crystal; space group; system; theory; remark; result; lab value
NbNiAg; P63/mmc, hexagonal; -; r²SCAN; -; electronic density of states near the Fermi level (within about 0.2 eV) 0.866 states/eV per atom; -
EuMnCoP2; I-4m2, tetragonal; -; MACE-MPA-0 (machine-learned potential); without LO-TO splitting; highest Γ-point phonon frequency 369 cm^-1; -
HgGaCl4; P-1, triclinic; -; DFT-LDA; -; lowest optical-branch frequency at the BZ center (negative for an imaginary mode) 24.59 cm^-1; -
Be3CdZn3Te7; R3m, rhombohedral; -; GGA-PBEsol; -; cell volume per atom 26.2 Å³ per atom; -
TaV3C4; Pm-3m, cubic; -; PET-MAD-S 1.6 (machine-learned potential); -; formation energy per atom -0.60 eV atom⁻¹; -
InGaN2; P-4m2, tetragonal; (100)-plane biaxial strain: +1%; HSE; -; calculated lowest direct bandgap 1.253 eV; In0.5Ga0.5N (alloy, wurtzite, P63mc): band gap 1.75 eV (film, 295 K, optical absorption)
B3Sb2P; Cmc21; -; AFQMC; -; cohesive energy per atom 4.468 eV atom⁻¹; -
BaTiP2O8; P-3m1, trigonal; -; SOGGA11; without LO-TO splitting; highest Γ-point phonon frequency 1150 cm^-1; -
Mo2Si3C5; R3m, rhombohedral; (0001)-plane biaxial strain: -1%; GGA-PBEsol; -; "electronic density of states near the Fermi level (within about 0.2 eV) 0.367 states/eV per atom; strain-induced change in total energy 3.158 meV per atom; avg. in-plane stress (+ = tension) -4.779 GPa"; -
Au2TiSe3; Imm2, orthorhombic; -; PBE0+SOC; -; calculated E_gap 1.57 eV; -
Al2SiSe; I-42d, tetragonal; -; AFQMC; -; cohesive energy per atom 4.016 eV atom⁻¹; -
BaAuGaSn2; I4mm, tetragonal; -; HISS; -; electronic density of states near the Fermi level (within about 0.2 eV) 0.241 states/eV per atom; -
GaAl4P4N; P1, triclinic; -; HSE; -; calculated E_gap 2.26 eV; -
LiCuGa2Se4; I-42m; +1% uniaxial strain along [100]; HSE; -; cell volume per atom 22.6 Å³ per atom; -
CuIn2PSe2; I-4m2; at 8 GPa; PET-OMAD-S (machine-learned potential); without LO-TO splitting; highest Γ-point phonon frequency 355 cm^-1; -
CdBe4SSe4; I-4m2, tetragonal; -; PET-MAD-S 1.6 (machine-learned potential); without LO-TO splitting; highest Γ-point phonon frequency 589 cm^-1; -
L10 ZnPt; P4/mmm; -; LDA (VWN); -; calculated E_gap 0.00 eV; -
VF2Cl2; P2/c, monoclinic; under an applied pressure of 1.5 GPa; r²SCAN; -; magnetization M 0.20 μB per atom; -
wurtzite InSb; P63mc; -; r²SCAN; -; cell volume per atom 35.2 Å³ per atom; InSb (F-43m): volume 34.12 Å³/atom (diffraction)
MoAl; Cmcm, orthorhombic; -; mBEEF; -; "electronic density of states near the Fermi level (within about 0.2 eV) 0.704 states/eV per atom; ⟨vF⟩ 3.626 10⁵ m/s"; -
In2NP; P3m1, trigonal; (0001)-plane biaxial strain: +0.75%; r²SCAN; -; "strain-induced change in total energy 1.116 meV per atom; avg. in-plane stress (+ = tension) 1.122 GPa"; -
Cu2PbSTeSe; P21, monoclinic; -; PET-MAD-S 1.6 (machine-learned potential); -; formation energy per atom -0.25 eV atom⁻¹; -
NaLi2MoF6; R-3, rhombohedral; ε = +3% along [0001], all other strain components zero; TASK; -; magnetization M 0.30 μB per atom; -
2H-AgAlO2; -; ε = +2.25% along [1-100], all other strain components zero; r²SCAN; -; calculated E_gap 1.87 eV; unstrained AgAlO2 (Pna21): band gap 2.95 eV (powder)